Simulation summary

double perovskite Sr2InSbO6, substitutional sulfur on the oxygen site (site 3 of 3), on 1 of 24 sublattice sites by DD-r²SCANH -> calculated largest energy gap near the Fermi level 4.104 eV, calculated energy separation between the highest filled and lowest empty states 4.104 eV; vs experiment: Sr2InSbO6 (P21/c): optical gap 4.0 eV (roughly, leaving aside a weak absorption at lower energies, at room temperature, by diffuse reflectance, on a powder)
cadmium cyanamide (CdCN2) (No. 166), substitutional manganese on the cadmium site, with 6.25% manganese by DFT-HSE06 -> calculated largest energy gap near the Fermi level 3.355 eV, calculated energy separation between the highest filled and lowest empty states 3.355 eV, total spin moment per cell 5 Bohr magnetons, max. atomic spin moment m_s 4.495 Bohr magnetons
Ga4AlAsSb4 (No. 8), neutral antimony antisite on the gallium site (site 2 of 4), cell size N_atoms = 30 by LAK -> calculated largest energy gap near the Fermi level 0.439 eV
Ba4PI5 (P-1), Cl substituting for I (site 3 of 3), 1 in 15 by DFT-r2SCAN -> calculated largest energy gap near the Fermi level 2.026 eV, calculated energy separation between the highest filled and lowest empty states 2.026 eV
magnesium silver chloride MgAgCl3 (No. 162) by DD-r²SCANH -> calculated largest energy gap near the Fermi level 6.037 eV, calculated energy separation between the highest filled and lowest empty states 6.037 eV
GeSi7 (No. 160), neutral silicon antisite on the germanium site (site 1 of 2), cell size N_atoms = 48 by DFT-PBEsol -> calculated largest energy gap near the Fermi level 0.430 eV, calculated energy separation between the highest filled and lowest empty states 0.430 eV
copper molybdenum selenide Cu2MoSe4 (No. 121) by HSEsol -> calculated largest energy gap near the Fermi level 1.500 eV, calculated energy separation between the highest filled and lowest empty states 1.500 eV
γ-sodium molybdate, neutral native oxygen interstitial, cell size N_atoms = 28 by DFT-r2SCAN -> calculated largest energy gap near the Fermi level 3.651 eV, calculated energy separation between the highest filled and lowest empty states 3.651 eV; vs experiment: undoped Na2MoO4 (Fd-3m): optical gap 4.57 eV (absorption edge from [F(R)hv]^2 plot, UV-Vis diffuse reflectance)
HgZn2S2Te (No. 156), neutral vacancy on the mercury sublattice, cell size N_atoms = 24 by DFT-PBEsol -> calculated largest energy gap near the Fermi level 0.545 eV, calculated energy separation between the highest filled and lowest empty states 0.000 eV
strontium lead selenide SrPbSe2 (No. 166), neutral interstitial oxygen, cell size N_atoms = 28 by SCAN0 -> calculated largest energy gap near the Fermi level 2.901 eV, calculated energy separation between the highest filled and lowest empty states 2.901 eV
Sr2MgMoO6 (P-1) by DFT-HSE06 -> calculated largest energy gap near the Fermi level 3.648 eV, calculated energy separation between the highest filled and lowest empty states 3.648 eV; vs experiment: optical gap 2.7 eV (at room temperature, from the onset of optical absorption)
yttrium orthovanadate (YVO4) (No. 141) by DFT-PBEsol -> calculated largest energy gap near the Fermi level 2.915 eV, calculated energy separation between the highest filled and lowest empty states 2.915 eV; vs experiment: band gap 3.8 eV
pyrite-type GeN2, substitutional oxygen on the nitrogen site, on 1 of 16 sublattice sites by DSH -> calculated largest energy gap near the Fermi level 2.596 eV, calculated energy separation between the highest filled and lowest empty states 2.596 eV, total spin moment per cell 1 Bohr magnetons, max. atomic spin moment m_s 0.597 Bohr magnetons
Li18Th9As17Se (No. 160) by DFT-HSE06 -> calculated largest energy gap near the Fermi level 1.446 eV, calculated energy separation between the highest filled and lowest empty states 0.000 eV
GaAl6P3As4 (Imm2) by DD-r²SCANH -> calculated largest energy gap near the Fermi level 2.339 eV, calculated energy separation between the highest filled and lowest empty states 2.339 eV
strontium tantalum oxide SrTa4O11 (No. 182), substitutional vanadium on the tantalum site (site 2 of 2), on 1 of 8 sublattice sites by sX-LDA -> calculated largest energy gap near the Fermi level 3.716 eV, calculated energy separation between the highest filled and lowest empty states 3.716 eV